Q: What does HSE06@PBE give for a (11-20)-oriented surface of CdSe2Zn (R3m, rhombohedral) (6.2-Å-thick slab)?
A: The theoretical minimum vertical band gap is 2.503 eV.
In the lab, bulk CdSe2Zn (alloy, F-43m) shows a band gap of 2.1 eV (experimental value quoted from Adachi's 2009 compilation).

Q: What does MACE-MPA-0 (machine-learned potential) give for Ta2V2C3N (Fmm2)?
A: The arithmetic mean of the Voigt and Reuss shear moduli is 104.5 GPa, the VRH Young's modulus is 280.0 GPa, the highest Γ-point phonon frequency of the simulation cell is 595.7 cm⁻¹, the ΔE_mix vs. Pmm2 TaVN2 and Pmm2 TaVC2 is 28.76 meV per atom, the Poisson's ratio from the Hill-averaged bulk and shear moduli is 0.340 and the longitudinal wave velocity of the polycrystalline aggregate is 6.466 km/s.

Task: estimate the DFT (PBE) result for In9LaMg2 (P-3m1, trigonal).
Answer: crystal density 6.401 g cm⁻³, nearest-neighbor distance averaged over all atoms 3.290 Å, lattice constant a 6.631 Å, lattice parameter c 8.317 Å, average distance from La to its 12 nearest neighbors 3.380 Å and average distance from Mg to its 12 nearest neighbors 3.325 Å

Task: estimate the r2SCAN meta-GGA result for a (001)-oriented surface of S (sulfur) (Cmmm, orthorhombic) (12.9-Å-thick slab).
Answer: E_vac − EF 4.71 eV
Experimentally, S (Fddd) has a work function of 5.4 eV.

Q: What does HSE06 hybrid DFT give for a two-dimensional structure of BiGeSbTe4 (R3m, rhombohedral) (1-layer slab) (remark: doubtful)?
A: The ionization potential (IP) is 4.82 eV.

Q: What does r2SCAN meta-GGA give for a (10-10)-oriented surface of anti-NiAs-type rhodium monoboride (11.6-Å-thick slab)?
A: The electronic density of states near the Fermi level (within about 0.2 eV) is 0.183 states/eV per atom.

Q: What does DFT (PBE) give for Sb incorporated on the Te sublattice (Sb_Te) (site 2 of 3) in Hg2Se3Te3Zn4 (P3m1, trigonal) (1/9 substitution) (remark: doubtful: it includes the strain energy of another functional's geometry)?
A: The substitution energy is 1.06 eV.

Q: What does HSE06@PBE give for LiAlO2 (lithium aluminate) (P4_12_12, tetragonal)?
A: The theoretical largest gap near EF is 6.442 eV and the theoretical energy separation between the highest filled and lowest empty states is 6.442 eV.

Q: What does DFT (PBE) give for a (001)-oriented surface of GeSi (Pnma, orthorhombic) (slab thickness 3.4 Å, H-passivated)?
A: The ionization potential (IP) is 4.84 eV.

Q: What does r2SCAN+rVV10 give for the (100) surface of Zn4Se2TeS (I-42m) (14.2 Å film)?
A: The ionization potential (IP) is 4.83 eV.

Q: What does PET-OMat-S (machine-learned potential) give for the (11-20) surface of wurtzite AlAs (P63mc) (12.1 Å film)?
A: The surface energy σ is 0.63 J/m^2.

Q: What does revPBE+D3(BJ) give for a (110)-oriented surface of CaClPSr (P4/mmm, tetragonal) (6.1-Å-thick slab)?
A: The ionization potential (IP) is 3.53 eV.